Calculated properties

- CdHgZn2Se4 (Cm): Stillinger-Weber (force field) average volume per atom 25 Å3/atom
- InP (Cmc2$_1$): DFT (PBEsol) average volume per atom 25 Å3/atom [lab value: InP (F-43m): volume 25.03 Å³/atom (diffraction)]
- Mg$_2$SeBr$_2$ (P-3m1): RS-DDH calculated E$_g$^dir 4.885 eV
- AsNO (P3$_2$): AK13 calculated E$_g$^dir 3.300 eV
- HfPd (Cmcm): r²SCAN+rVV10 formation energy from the elements -0.7 eV atom⁻¹ [lab value: formation enthalpy -134.8 kJ/mol (high-temperature mixing calorimetry at 1400 K)]
- K2MgI4 (I4/mmm): PET-MAD-S 1.6 (machine-learned potential) (remark: without LO-TO splitting) top zone-centre optical mode 185 cm-1
- TiPtCu (P4/nmm): SG4 mean density of states in a window of roughly ±0.2 eV centred on E$_F$ 0.413 states/eV per atom
- CsK$_4$CuO$_2$Se (P4/mmm): MACE-MPA-0 (machine-learned potential) single-crystal elastic constant C44 3.39 GPa, polycrystalline Poisson's ratio ν (Hill average) 0.316, longitudinal acoustic velocity (polycrystalline average) 3.308 km/s, transverse elastic wave velocity in the polycrystal 1.716 km/s, Debye temperature (elastic) 184.6 K
- KBSiS$_4$ (I-4): TASK (remark: doubtful) hole effective mass (harmonic mean over directions) 1.353 m_e
- Bi$_2$OTe$_2$ (C2/m): r²SCAN+D3(BJ) density 7.825 g/cm3, mean nearest-neighbour (NN) spacing 2.600 Å, lattice constant a 12.19 Å, b lattice parameter 4.332 Å, unit-cell parameter c 11.41 Å, β (conventional cell) 103.8 degrees
- Zr$_2$TaNbGe$_2$ (P-4m2): DFT (PBEsol) average volume per atom 18 Å3/atom
- RbK2Cu3P2 (No. 166): r2SCAN meta-GGA density 3.651 g/cm3, mean nearest-neighbour (NN) spacing 2.679 Å, lattice constant a 5.707 Å, unit-cell parameter c 20.14 Å, average distance from P to its 3 nearest neighbors 2.235 Å
- Si$_4$GeSn$_3$ (R3m), (0001) biaxial strain, ε = +2%: HSE06 hybrid DFT (remark: doubtful) strain energy per atom 8.276 meV/atom
- Mg$_2$Au$_2$Ga (C2/m): DFT (PBEsol) mean density of states in a window of roughly ±0.4 eV centred on E$_F$ 0.284 states/eV per atom, highest zone-center phonon frequency of the computed cell 277.6 cm-1
- HfTaAg (P4/nmm): HSE03 mean density of states in a window of roughly ±0.2 eV centred on E$_F$ 0.687 states/eV per atom
- ZnPb$_4$S$_2$Te$_3$ (R3m): DFT-LDA hole effective mass (harmonic mean over directions) 0.813 m_e